InSbSe3 [Cm], under 0.5 GPa; PBE; mean atomic volume 34.6 Å³/atom
BaCa2S3 [P-3m1]; PET-OMat-S (machine-learned potential); elastic stiffness coefficient c44 38.38 GPa
B1-molybdenum mononitride; PBEsol; mass density 9.257 g cm⁻³; average nearest-neighbour interatomic distance 2.144 Å; a 4.289 Å; avg. NN distance at the Mo site (6 neighbors) 2.144 Å [lab value: MoN (B1, Fm-3m): a = 4.25 Å (film, approximate, from (200) spacing, ion beam deposited); MoN (phase not stated): density = 9180 kg/m³]
InScN2 [P3m1]; r2SCAN; electron effective mass m* 0.22 m_e
ordered Ga0.75Al0.25P0.25As0.75 [Amm2], -1.6% strain applied along the [010] axis; GFN1-xTB (tight binding); mean atomic volume 22.8 Å³/atom
Pb3F5Cl [Cmc21], under 4.5 GPa; PBEsol (remark: doubtful); electron effective mass m* 0.83 m_e
ordered W0.5Mo0.5S2 [P-6m2]; PET-OMat-S+D3(BJ) (machine-learned potential); mean atomic volume 17.6 Å³/atom
MnZnS2 [P-3m1]; r2SCAN (remark: not the ground state; doubtful); reciprocal of the direction-averaged inverse hole effective mass 0.406 m_e
Li2FeTe2 [P-4m2]; PET-OMat-S (machine-learned potential) (remark: not the ground state); K0 25 GPa
CeAgSb2 [P4/nmm]; r2SCAN; net spin moment 0.18 μ_B/atom [lab value: saturation moment per atom = 0.1 μB (tetragonal ZrCuSi2 type, single crystal, 2 K, SQUID magnetometry)]
gupeiite (triiron silicide); r2SCAN; near-Fermi-level density of states (DOS, window half-width ≈ 0.2 eV) 0.719 states/eV per atom; avg. Fermi velocity vF 4.092 10⁵ m/s; spin polarisation in the vicinity of the Fermi level -43.13 %; largest local spin magnetic moment μ_spin 2.610 μB [lab value: ordered moment = 2.3 μB (DO3, for Fe, B site, neutron diffraction)]
IrNiSi [F-43m]; PBEsol; mean atomic volume 13.8 Å³/atom